We ran GAM on orthorhombic Mo$_6$WTa$_5$ in Immm, #71 and found that its density of states within about 0.4 eV of the Fermi level is 0.687 states/eV per atom.

When a $\mathrm{Sc_{Co}}^{0}$ center in cubic GaNiCoSc in F-43m, #216 (32-atom host supercell) is calculated with HISS, the density of states within about 0.4 eV of the Fermi level is 0.269 states/eV per atom, the spin polarisation near the Fermi level is 40.42 %, the net spin moment of the cell is 9.084 μB and the largest spin moment on one atom is 1.687 μB.

We ran DFT (r2SCAN) on a $\mathrm{P_{N}}$ center (site 4 of 4) in trigonal Ti$_2$ZrN$_3$ in P-3m1, #164 (1 of 24 replaced) and found that its density of states within about 0.4 eV of the Fermi level is 0.386 states/eV per atom.

When a $\mathrm{Bi_{Cu}}$ center in orthorhombic CuBa$_2$O$_3$ in Immm, #71 (20% Bi doping) is calculated with hybrid DFT (HSE06) (remark: doubtful: the cells may differ in a second way, such as a distortion that only some of them made, so their differences needn't come from the stated change), the density of states within about 0.4 eV of the Fermi level is 0.121 states/eV per atom.

When Te substituting for P in MgCuPI in Pmm2 (25% Te) is calculated with DFT (r2SCAN), the density of states within about 0.4 eV of the Fermi level is 0.334 states/eV per atom.

We ran DFT (r2SCAN) on a $\mathrm{Ca_{i}}^{0}$ center in tetragonal Ga$_4$InAu$_3$Ca$_2$ in P-4m2, #115 (30-atom host supercell) and found that its density of states within about 0.4 eV of the Fermi level is 0.363 states/eV per atom.

We ran hybrid DFT (HSE06) on tetragonal Ag$_2$YSi$_2$ in I4/mmm, #139 and found that its density of states within about 0.4 eV of the Fermi level is 0.191 states/eV per atom.

When a $\mathrm{Sn_{Mg}}$ center in tetragonal Pd$_2$Mg$_4$Ca in P4$_2$/mnm, #136 (1 of 16 replaced) is calculated with hybrid DFT (HSE06), the density of states within about 0.4 eV of the Fermi level is 0.340 states/eV per atom.

When a $\mathrm{Cd_{Al}}$ center in cubic AlNi$_7$ in Fm-3m, #225 (1 of 4 replaced) is calculated with BEEF-vdW, the density of states within about 0.4 eV of the Fermi level is 1.299 states/eV per atom, the spin polarisation near the Fermi level is -47.77 %, the net spin moment of the cell is 11.69 μB and the largest spin moment on one atom is 0.519 μB.

When a $\mathrm{Zn_{V}}$ center (12-fold site) in tetragonal V$_3$B$_2$ in P4/mbm, #127 (1 of 18 replaced) is calculated with DFT (LDA), the density of states within about 0.4 eV of the Fermi level is 0.430 states/eV per atom.

When Hg substituting for Zn in YScAgZn in F-43m (1 in 8) is calculated with DFT (r2SCAN), the density of states within about 0.4 eV of the Fermi level is 0.770 states/eV per atom.

When a $\mathrm{Fe_{V}}$ center in MAX-phase GaV$_2$C (6.25% Fe doping) is calculated with DFT (r2SCAN), the density of states within about 0.4 eV of the Fermi level is 0.556 states/eV per atom, the spin polarisation near the Fermi level is -2.65 % and the largest spin moment on one atom is 2.479 μB.

We ran hybrid DFT (HSE06) on a neutral Mg vacancy in Ba5Sr5Mg2 in C2/m (36-atom cell) and found that its density of states within about 0.4 eV of the Fermi level is 1.176 states/eV per atom.

When a $\mathrm{Si_{i}}^{0}$ center in tetragonal PdZr$_2$Si$_2$ in P4/mbm, #127 (40-atom host supercell) is calculated with DFT (PBEsol), the density of states within about 0.4 eV of the Fermi level is 0.377 states/eV per atom.

When a $\mathrm{Zn_{Fe}}$ center (site 2 of 2) in trigonal NiIr$_7$Fe$_4$ in P-3m1, #164 (6.25% Zn doping) is calculated with DFT (PBEsol), the density of states within about 0.4 eV of the Fermi level is 1.127 states/eV per atom, the spin polarisation near the Fermi level is 4.66 %, the net spin moment of the cell is 34.25 μB and the largest spin moment on one atom is 2.414 μB.

When orthorhombic BiNb$_2$Sc$_2$As in Cmcm, #63 is calculated with r²SCAN-L, the density of states within about 0.4 eV of the Fermi level is 0.713 states/eV per atom.

We ran DFT (r2SCAN) on cubic perovskite strontium manganite and found that its density of states within about 0.4 eV of the Fermi level is 0.202 states/eV per atom, its spin polarisation near the Fermi level is 14.47 % and its largest spin moment on one atom is 2.572 μB. In the lab, it shows an ordered moment of 2.6 μB (for Mn, 77 K, neutron diffraction).

We ran DFT (r2SCAN) on hexagonal Al$_3$RhMg$_2$ in P6$_3$/mmc, #194 and found that its density of states within about 0.4 eV of the Fermi level is 0.377 states/eV per atom.

We ran DFT (LDA) on a $\mathrm{Ta_{V}}$ center (site 2 of 4) in trigonal V$_8$Nb$_3$Zr in P3m1, #156 (1 of 24 replaced) and found that its density of states within about 0.4 eV of the Fermi level is 1.162 states/eV per atom.

We ran OFR2 on cubic AuNi$_4$Sc in F-43m, #216 and found that its density of states within about 0.4 eV of the Fermi level is 1.084 states/eV per atom.

We ran DFT (r2SCAN) on monoclinic Al$_2$Cu$_9$Sc in C2/m, #12 and found that its density of states within about 0.4 eV of the Fermi level is 0.447 states/eV per atom.

We ran hybrid DFT (HSE06) on a neutral Cu vacancy in Pd5Au2Cu in Pbam (32-atom cell) and found that its density of states within about 0.4 eV of the Fermi level is 0.586 states/eV per atom.

We ran DFT (PBEsol) on a $\mathrm{P_{Co}}^{0}$ center in monoclinic CoMnP$_6$ in C2/m, #12 (32-atom host supercell) and found that its density of states within about 0.4 eV of the Fermi level is 0.432 states/eV per atom, its spin polarisation near the Fermi level is -59.11 %, its net spin moment of the cell is 5.424 μB and its largest spin moment on one atom is 1.462 μB.

When Pt substituting for Ir (site 1 of 3) in Sr2MgIr4Sb3 in C222 (1 in 12) is calculated with DFT (r2SCAN), the density of states within about 0.4 eV of the Fermi level is 0.516 states/eV per atom.